Calculated properties

## 1T-TiSe2 (P-3m1)
DFT-LDA results
density of states within about 0.2 eV of the Fermi level: 0.329 states/eV per atom
mean Fermi velocity: 4.531 10⁵ m/s
shear modulus (Hill average): 33.05 GPa
Young's modulus (Hill average): 81.44 GPa
elastic constant C11: 127.9 GPa
elastic constant C12: 29.21 GPa
lab value: C11 = 120 GPa (trigonal, single crystal, inelastic neutron scattering), C12 = 42 GPa (trigonal, single crystal, inelastic neutron scattering)

## orthorhombic S2SeZn3 (C222), -1.2% axial strain in the [010] direction
PET-MAD-S 1.6+D3(BJ) (machine-learned potential) results
energy relative to the unstrained cell: 0.831 meV/atom
uniaxial stress, positive in tension: -1.215 GPa

## monoclinic As4Li5Ni3O16 (Pm)
PBE+U results
lattice constant a: 4.924 Å
lattice constant b: 5.937 Å
lattice constant c: 10.49 Å
β of the conventional cell: 90.70 °

## cotunnite HfO2, (010)-plane biaxial strain: -1%
MACE-MPA-0+D3(BJ) (machine-learned potential) results
energy relative to the unstrained cell: 3.143 meV/atom
mean in-plane stress, positive in tension: -5.140 GPa

## monoclinic F2LiMn2N2 (Cm), (001)-plane biaxial strain: +0.5%
GGA-PBE results
remark: not the ground state; doubtful: the gap is so narrow that the bands may be inverted
electron effective mass: 3.36 m_e

## orthorhombic As3CHf3Zr (Amm2)
PET-OMAD-S (machine-learned potential) results
formation energy: -1.0 eV/atom

## tetragonal AuO4Pr2 (I4/mmm)
SevenNet-l3i5 (machine-learned potential) results
bulk modulus: 129 GPa

## rock-salt PbTe (Fm-3m)
GGA-PBEsol results
volume: 33 Å³/atom
lab value: volume = 33.61 Å³/atom (298 K, diffraction)

## monoclinic ordered Hf0.5Ti0.5Si (P21/m), (001)-plane biaxial strain: +2.4%
r²SCAN results
volume: 16 Å³/atom

## monoclinic ordered WSe1.75Te0.25 (Pm), (001)-plane biaxial strain: -0.8%
r2SCAN+D3(BJ) results
volume: 21 Å³/atom

## monoclinic Mg4SSeTe2 (Cm)
r2SCAN+D4 results
remark: doubtful: it includes the strain energy of another functional's geometry
energy relative to the Pm order with 46% unlike pairs: -7.927 meV/atom

## cubic PdSi (F-43m), at 12 GPa
RPBE results
remark: without LO-TO splitting
highest zone-center phonon: 374 cm-1

## monoclinic PtS4Zr (P2/c), at 2 GPa
PBE+D3(BJ) results
lattice constant a: 5.498 Å
lattice constant b: 6.827 Å
lattice constant c: 6.114 Å
density: 6.002 g/cm³
mean distance to the nearest neighbour: 2.434 Å
shortest distance from S to its first shell of neighbours: 2.392 Å

## B2 MnZn (Pm-3m), (001)-plane biaxial strain: -1.2%
GGA-PBE results
density: 7.212 g/cm³
mean distance to the nearest neighbour: 2.621 Å
shortest distance from Zn to its first shell of neighbours: 2.621 Å
longest distance from Zn to its first shell of neighbours: 2.621 Å
strain normal to the (001) plane: 2.477 %

## PbSi7C8 (P3m1)
SevenNet-0 (machine-learned potential) results
lowest optical phonon at the zone centre (negative if imaginary): 57.96 cm⁻¹

## Pb3ZrTi2O9 (Pm)
mBJ results
remark: doubtful
hole mass (harmonic mean over directions): 0.627 m_e

## monoclinic Br6K2Sn, (001)-plane biaxial strain: -1.5%
SevenNet-l3i5 (machine-learned potential) results
energy relative to the unstrained cell: 0.297 meV/atom
mean in-plane stress, positive in tension: -0.086 GPa

## HfTi3AlN3 (P-6m2), -2% uniaxial strain along [11-20]
GGA-PBEsol results
volume: 12 Å³/atom

## orthorhombic BN2Sc (Pmm2), fixed GaBN2 cell
r2SCAN+rVV10 results
mean distance to the nearest neighbour: 1.521 Å
mean distance from the Sc site to its 3 nearest neighbours: 1.862 Å

## monoclinic Cr3FeNa2O8 (C2/m)
r²SCAN results
magnetic moment: 0.9 μB/atom

## orthorhombic Al3As2GaP2 (Pmm2)
SevenNet-l3i5 (machine-learned potential) results
volume: 22 Å³/atom

## L12 TiPt3 (Pm-3m)
PET-OMat-S (machine-learned potential) results
formation energy: -0.9 eV/atom

## SeTeW, free-standing 2D crystal
r2SCAN+rVV10 results
remark: doubtful
ionization potential: 5.5 eV

## ZrMoN2 (P-3m1), at 2.5 GPa
PBE+SOC results
remark: doubtful
density of states within about 0.2 eV of the Fermi level: 0.312 states/eV per atom

## beta-Cr2N (P-31m), +1.5% biaxial strain in the (0001) plane
GGA-PBEsol results
lattice constant a: 4.789 Å
lattice constant c: 4.289 Å
density: 6.902 g/cm³
mean distance to the nearest neighbour: 1.909 Å
shortest distance from N to its first shell of neighbours: 1.904 Å
longest distance from N to its first shell of neighbours: 1.928 Å
lab value: unstrained Cr2N (hexagonal, P-31m): a = 4.81 Å, density = 6.51 g/cm³ (theoretical)

## VSnS4 (P3m1), -1.5% biaxial strain in the (0001) plane
HSE results
magnetic moment: 0.2 μB/atom

## orthorhombic In2N7Sc5 (Immm)
GGA-PBEsol results
lattice constant a: 3.212 Å
lattice constant b: 4.531 Å
lattice constant c: 22.32 Å
density: 5.648 g/cm³
mean distance to the nearest neighbour: 2.230 Å
shortest distance from Sc to its first shell of neighbours: 2.194 Å

## cubic GePb (F-43m), +0.8% axial strain in the [111] direction
PET-OMAD-S (machine-learned potential) results
energy relative to the unstrained cell: 0.212 meV/atom
uniaxial stress, positive in tension: 0.290 GPa

## monoclinic ordered Ga2Se1.5Te1.5 (C2)
GGA-PBEsol results
density: 5.383 g/cm³
mean distance to the nearest neighbour: 2.489 Å
lattice constant a: 12.09 Å
lattice constant b: 7.059 Å
lattice constant c: 7.639 Å
β of the conventional cell: 121.8 °

## HgZnS2 (P3m1), +0.8% uniaxial strain along [0001]
HSE06@PBE results
calculated band gap: 1.3 eV

## rhombohedral Ga7Te10 (R32)
r²SCAN results
calculated band gap: 1.2 eV

## HfN (P63/mmc)
GGA-PBEsol results
remark: doubtful
mean Fermi velocity: 5.093 10⁵ m/s